Task: estimate the HSE06 hybrid DFT result for Ta incorporated on the Al sublattice (Ta$_\text{Al}$) in cubic aluminum antimonide (AlSb) in F-43m, No. 216 (1 in every 27 substituted).
Answer: calculated maximum gap around the Fermi energy 1.094 eV, calculated energy gap between occupied and unoccupied states 1.094 eV, net spin magnetic moment per cell 2 μB and max. atomic spin moment m$_{s}$ 1.326 μB
As measured, undoped AlSb (F-43m) has a band gap of 1.6 eV.

Task: estimate the DD-r2SCANH result for Sb incorporated on the Ge sublattice (Sb$_\text{Ge}$) in orthorhombic Cs$_{2}$GeP$_{2}$ in Ibam, No. 72 (1 in every 6 substituted) (remark: doubtful).
Answer: calculated maximum gap around the Fermi energy 1.131 eV

Q: What does HSE06 hybrid DFT give for a neutral As vacancy (V$_\text{As}$) (site 2 of 4) in orthorhombic In$_{3}$Ga$_{2}$AlAs$_{6}$ in Pmm2, No. 25 (24-atom host supercell)?
A: The calculated maximum gap around the Fermi energy is 0.606 eV and the calculated energy gap between occupied and unoccupied states is 0.000 eV.

Task: estimate the DFT (PBEsol) result for a neutral K vacancy (V$_\text{K}$) in rhombohedral KNaSn$_{2}$Cl$_{6}$ in R3, No. 146 (40-atom host supercell).
Answer: calculated maximum gap around the Fermi energy 1.879 eV and calculated energy gap between occupied and unoccupied states 0.000 eV